DFT results

spinel CdIn₂Se₄, temperature: 300 | Boltzmann equation in r²SCAN+rVV10 | directionally averaged lattice thermal conductivity κ_L at 300 K from the r2SCAN phonon BTE 2.84 W/(m K) | lattice thermal conductivity along the least conductive direction at 300 K (BTE, r2SCAN) 2.84 W/(m K) | ratio of largest to smallest principal lattice thermal conductivity at 300 K from the phonon Boltzmann equation at the r²SCAN level 1.00 | mean relative spectral width of the phonon modes at 300 K from Boltzmann transport theory at the r²SCAN level 3.36 % | wave-like tunneling fraction of the lattice thermal conductivity at 300 K from the Boltzmann transport equation with r2SCAN 10.60 %
Ta₇B₄C₄ (space group No. 71) | a learned potential, harmonic, on a structure that the potential relaxed and DFT didn't | MLIP-predicted lowest ω_opt(Γ) (< 0 if imaginary) 70 cm^-1 | maximum phonon frequency at Γ from a machine-learned interatomic potential (no NAC) 746 cm^-1 | MLIP-predicted frequency of the softest cell-doubling mode (negative for an unstable mode) 37 cm^-1 | largest imaginary phonon frequency from a machine-learning potential (given as negative, 0 if none) 0 cm^-1 | MLIP maximum phonon frequency 748 cm^-1 | first moment of the normalised phonon DOS from a machine-learned potential 403 cm^-1
TaAsS (space group No. 71), (011)-oriented surface | r²SCAN+rVV10 | surface energy σ 0.28 J m⁻²
Cs2Ag4La2Bi2Te9 (space group C2/m), temperature: 300 | Boltzmann equation in PET-MAD, on a structure that the potential relaxed and DFT didn't | mode-averaged relative phonon linewidth ⟨Γ/ω⟩ (MLFF + BTE, 300 K) 8.59 %
Mg₄P₆N₁₂Te (space group No. 217) | r²SCAN | density 3.24 g cm⁻³ | energy above the convex hull of competing phases -91 meV/atom | E_coh 4.73 eV per atom
Ta2VN3 (space group P-62m) | r²SCAN | ΔE_f -1.31 eV per atom
CdI2-type SnSe₂, temperature: 300 | r²SCAN+rVV10 | phonon thermal conductivity along the c axis at 300 K from r2SCAN Boltzmann transport calculations 1.53 W/(m K) [observed: thermal conductivity 0.9 W/(m K) (single crystal, along c, 300 K, laser flash)]
Sr₁₄Ge₁₁N₆ (space group No. 31) | r²SCAN+rVV10, from the Fermi surface | directionally averaged Drude plasma energy 1.89 eV
CaTa₂O₆ (space group No. 31) | r²SCANh (remark: without LO-TO splitting) | highest optical phonon frequency at Γ 960 cm^-1
W5NiIr4 (space group Pmma), gap: HSE06 | r²SCAN, with independent particles | layer thickness d (OD = 3, λ = 193 nm) 37 nm | index of refraction of the film at 193 nm 1.49 | 193 nm k value of the film 2.90
Cd₂AsI (space group No. 122), temperature: 300 | HSE06+D3 | HSE06 κ_ph(300 K) along the crystallographic c axis from the Peierls–Boltzmann equation 0.88 W/(m K)
CaB2C2 (space group I4/mcm) | r²SCAN | V/N 10.6 Å³/atom
FeSe (space group No. 119) | r²SCANh | computed smallest valence-to-conduction band separation at the same k-point 2.11 eV | density 4.83 g cm⁻³ | energy above the convex hull of competing phases 10 meV/atom [observed: FeSe (P4/nmm): density 6.78 g/cm³]
La₆In₂B (space group No. 225), (111)-oriented surface | r²SCAN | work function Φ 3.07 eV
Ca₃SnBr₃ (space group No. 221) | r²SCAN | degree of current spin polarization (negative when minority-spin dominated) -16 % | lowest Drude plasma frequency in any crystal direction 2.29 eV | highest Drude plasma frequency along any direction 2.29 eV | ρ × λ 33.9 10⁻¹⁶ Ω m² | resistivity–mean free path product along the most favorable axis 33.9 10⁻¹⁶ Ω m² | product of bulk resistivity and mean free path along the least favourable axis 33.9 10⁻¹⁶ Ω m²
antiperovskite Ti₃InN | r²SCAN, from the Fermi surface | directionally averaged Drude plasma energy 1.00 eV
LaGaN₂ (space group No. 122) | r²SCAN (remark: without LO-TO splitting) | highest optical phonon frequency at Γ 643 cm^-1
MgTi₃N₄ (space group No. 221) | r²SCAN | lowest plasma energy E_p over electric-field directions 5.61 eV | ratio of the two largest principal plasma energies (smaller/larger) 1 | solar-weighted absorptance of a planar surface 48 % | T_vis (daylight, 10 nm thick film) 70 % | localised surface plasmon Q factor (−ε_1/ε_2) for 633 nm light 0.00 | reflectance (633 nm) 10 %
Tl₂BaSnSe₄ (space group No. 114), temperature: 300 | r²SCAN+rVV10 | κ_L along the highest-κ direction at 300 K (r2SCAN, BTE) 0.30 W/(m K) | Tr(κ_L)/3 of the isotopically pure material at 300 K (BTE, r2SCAN functional) 0.29 W/(m K) | fractional four-phonon contribution to the inverse lifetime of heat-carrying phonons at 300 K from Boltzmann transport theory at the r2SCAN level 23.6 % | r2SCAN BTE mean free path Λ_50 at 50% thermal conductivity accumulation at 300 K 1.1 nm | lattice contribution to the thermal conductivity along a at 300 K (Boltzmann transport, r2SCAN functional) 0.29 W/(m K) | lattice thermal conductivity along the b axis at 300 K (BTE, r2SCAN) 0.29 W/(m K)
Al₂Si₂O₇ (space group No. 15), temperature: 300 | HSE06 | HSE06 κ_ph(300 K) along the crystallographic c axis from the Peierls–Boltzmann equation 23.77 W/(m K)
BC₂P (space group No. 33) | an optimally tuned hybrid | computed bandgap energy 2.93 eV
K₃CuSn₂Si₂ (space group No. 59), (110)-oriented surface | r²SCAN | surface energy σ 0.27 J m⁻²
CaPt₂AuO₆ (space group No. 65) | the Boltzmann equation for a metal (on r²SCAN's electron-phonon coupling, with PBEsol's spin-orbit correction) | electron mean free path λ at 300 K (r2SCAN, with any SOC correction) 2.6 nm | phonon-limited electrical resistivity at 300 K (r2SCAN, including any spin-orbit correction) 135.09 μΩ-cm | r2SCAN resistivity of a square wire of width 8 nm at 300 K, including any spin-orbit correction 88.5 μΩ-cm | r2SCAN Drude scattering time τ of electrons at 300 K, including any SOC correction 7.7 fs | ratio of the largest to the smallest principal resistivity 6.31 | smallest principal value of the phonon-limited resistivity tensor at 300 K 74.65 μΩ-cm
PdPt₄S₅ (space group No. 84) | r²SCAN | ΔE_f -0.53 eV per atom